hybrid DFT (HSE06) run on Mo3 Ta1 Ti2 in Cmmm, no. 65, [100] axis strained by +2%, remaining dimensions unchanged finished: theoretical bandgap energy = 0.00 eV
vdW-DF3-opt1 run on C4 Hg1 N4 S4 Zn1 in I-4, no. 82 (remark: doubtful: it relaxed to a cell whose proportions differ from the given one's by over 8%) finished: V/N = 18.2 Å^3/atom; vs experiment: volume = 19.51 Å³/atom (293 K, diffraction)
DFT-PBEsol run on As1 In5 P3 Sb1 in R3m, no. 160 finished: lowest optical-branch frequency at the BZ center (negative for an imaginary mode) = 27.97 1/cm, κ_L perpendicular to c at 300 K = 10.44 W/m·K
DFT (r2SCAN) run on Cu1 Nb1 O3 in C2/m, no. 12, +0.8% equibiaxial strain in (001) (remark: without LO-TO splitting) finished: highest phonon wavenumber at q = 0 (without LO–TO splitting) = 885 1/cm
optB88-vdW run on Hf1 Ta2 W3 in Cmmm, no. 65 finished: electronic density of states near the Fermi level (within about 0.2 eV) = 0.953 states/eV per atom
DFT (r2SCAN) run on Al2 Ba1 Ge2 O8 in P-3, no. 147 (remark: doubtful) finished: orientationally averaged effective hole mass (harmonic average) = 6.502 m_0
DFT (r2SCAN) run on hydrogen (H) in I4/mmm, no. 139 finished: theoretical bandgap energy = 9.53 eV; vs experiment: H2 (solid, P63/mmc): optical gap = 11.1 eV (solid hydrogen, absorption edge, approximate)
r2SCAN+D4 run on Cu4 K3 O4 Rb1 in Imm2, no. 44 finished: V/N = 21.6 Å^3/atom
DFT (r2SCAN) run on Cu1 Sc1 Zn1 Zr1 in P4mm, no. 99, in the ScZrAuZn lattice finished: basal-plane resistivity scaling figure of merit (ρ_0λ) = 14.86 10⁻¹⁶ Ω m², ρλ product along [001] = 10.89 10⁻¹⁶ Ω m²
DFT (r2SCAN) run on Au1 Ga1 Zr1 in C2/m, no. 12 finished: E_form = -0.63 eV/atom
DFT (r2SCAN) run on Ga1 P1 Sc2 in Cmcm, no. 63 finished: cell length a = 3.857 Å, unit cell dimension b = 21.03 Å, c lattice constant = 3.839 Å, mass density = 4.065 g/cm^3, ⟨d_NN⟩ = 2.552 Å
DFT-PBEsol run on Ga1 Y2 Zn6 in P-3m1, no. 164 (remark: without LO-TO splitting) finished: highest phonon wavenumber at q = 0 (without LO–TO splitting) = 211 1/cm
DD-RSH-CAM+SOC run on N1 Sb1 Te1 in P21/c, no. 14 finished: theoretical lowest direct bandgap = 1.255 eV
DFT (LDA) run on AlB2-type calcium disilicide in P6/mmm, no. 191, external pressure of 5 GPa (remark: without LO-TO splitting) finished: highest phonon wavenumber at q = 0 (without LO–TO splitting) = 464 1/cm; vs experiment: CaSi2 (layered Zintl phase, R-3m) at ambient pressure: highest zone-centre phonon = 415 cm⁻¹ (powder, Raman spectroscopy)
r2SCAN+D4 run on Ca1 Cs1 P1 in P4/nmm, no. 129 finished: orientationally averaged effective hole mass (harmonic average) = 1.226 m_0
DFT-PBEsol run on F6 K1 Rh1 Sr1 in P312, no. 149 finished: lowest optical-branch frequency at the BZ center (negative for an imaginary mode) = -46.21 1/cm, direction-averaged optical dielectric constant = 2.418, long-wavelength refractive index n_∞ averaged over polarisation directions = 1.555, birefringence Δn (n_e − n_o) = -0.015
DFT (r2SCAN) run on indium arsenate (InAsO4) in Cmcm, no. 63 finished: electron effective mass m* = 0.30 m_0
PET-OMAD-S (machine-learned potential) run on Al2 As3 Ga2 Sb1 in R3m, no. 160 finished: E_form = -0.30 eV/atom
DFT (LDA) run on Pb3 Se2 Sn3 Te4 in C2/m, no. 12 (remark: doubtful: it includes the strain energy of another functional's geometry) finished: E_form = -0.38 eV/atom
PET-MAD-S 1.6 (machine-learned potential) run on Al1 Rb1 Te2 in I4/mcm, no. 140 finished: lowest optical-branch frequency at the BZ center (negative for an imaginary mode) = 51.42 1/cm, orientation-averaged phonon thermal conductivity at 300 K = 1.502 W/m·K, κ_L perpendicular to c at 300 K = 0.780 W/m·K, lattice thermal conductivity in the c direction at 300 K = 2.944 W/m·K, κ_l,avg (300 K, no isotope scattering) = 1.514 W/m·K
DFT-PBEsol run on Al4 Ga1 N4 P1 in P1, no. 1 finished: shear modulus (VRH average) = 90.58 GPa, aggregate Young's modulus Y (VRH) = 229.5 GPa, largest normal-mode wavenumber at the simulation cell's Brillouin-zone center = 671.2 1/cm, energy relative to the composition-weighted average of GaAl4P5 and GaAl4N5 in their I-4 forms = 130.2 meV per atom, Voigt-Reuss-Hill Poisson ratio ν_VRH = 0.267, H_V (empirical estimate) = 13.68 GPa
DFT (r2SCAN) run on Cu4 In1 O8 Y3 in R-3m, no. 166 finished: largest normal-mode wavenumber at the simulation cell's Brillouin-zone center = 673.2 1/cm, energy relative to the composition-weighted average of YCuO2 and InCuO2 in their R-3m forms = 20.35 meV per atom
DFT-PBEsol run on RbSnInCl6 in P312 finished: elastic stiffness constant C44 = 5.81 GPa, Voigt-Reuss-Hill Poisson ratio ν_VRH = 0.373, longitudinal acoustic velocity (polycrystalline average) = 2.481 km/s, transverse acoustic velocity v_T in polycrystalline form = 1.116 km/s, Debye temperature (elastic) = 116.5 K
DFT-PBEsol run on Cu1 La2 P1 S5 in Ima2, no. 46 finished: E_form = -1.37 eV/atom
r2SCAN-L run on Be1 Mg3 Se1 Te3 in Pmm2, no. 25 finished: electron effective mass m* = 0.28 m_0
DFT (r2SCAN) run on C4 Hf1 Sn2 Ti1 in P3m1, no. 156, -2% equibiaxial strain in (11-20) finished: cell length a = 3.484 Å, c lattice constant = 11.20 Å, mass density = 7.092 g/cm^3, ⟨d_NN⟩ = 2.099 Å, shortest Hf–X distance (X in the first shell) = 2.135 Å, largest Hf–ligand distance in the first coordination shell = 2.151 Å
hybrid DFT (HSE06) run on CaLaZnTaO6 in Cm finished: V/N = 12.5 Å^3/atom
DFT (r2SCAN) run on Ga2 Ge2 La1 in I4/mmm, no. 139 finished: electronic density of states near the Fermi level (within about 0.2 eV) = 0.349 states/eV per atom, Drude plasma energy ħω_p averaged over directions = 6.360 eV, unscreened plasma energy in the basal plane = 7.561 eV, ħω_p,c = 2.649 eV, direction-averaged ρλ = 12.64 10⁻¹⁶ Ω m², basal-plane resistivity scaling figure of merit (ρ_0λ) = 9.449 10⁻¹⁶ Ω m²
DFT (r2SCAN) run on wurtzite-kesterite copper zinc silicon sulfide, +1.5% (001) biaxial strain, out-of-plane dimension fixed finished: ⟨d_NN⟩ = 2.220 Å, shortest Si–X distance (X in the first shell) = 2.158 Å, largest Si–ligand distance in the first coordination shell = 2.162 Å
DFT (r2SCAN) run on F6 Li1 Rb1 Ti1 in P312, no. 149 finished: static relative permittivity = 5.9
rSCAN run on Ca1 Ir2 Zr1 in P4/mmm, no. 123 (remark: doubtful) finished: electronic density of states near the Fermi level (within about 0.2 eV) = 0.369 states/eV per atom, average Fermi velocity = 5.612 10⁵ m/s
DFT-PBEsol run on Zr3MoSi2 in Fmm2 finished: electronic density of states near the Fermi level (within about 0.2 eV) = 0.626 states/eV per atom, shear modulus (VRH average) = 102.7 GPa, aggregate Young's modulus Y (VRH) = 252.8 GPa, Drude plasma energy ħω_p averaged over directions = 3.454 eV, direction-averaged ρλ = 15.54 10⁻¹⁶ Ω m², Voigt-Reuss-Hill Poisson ratio ν_VRH = 0.231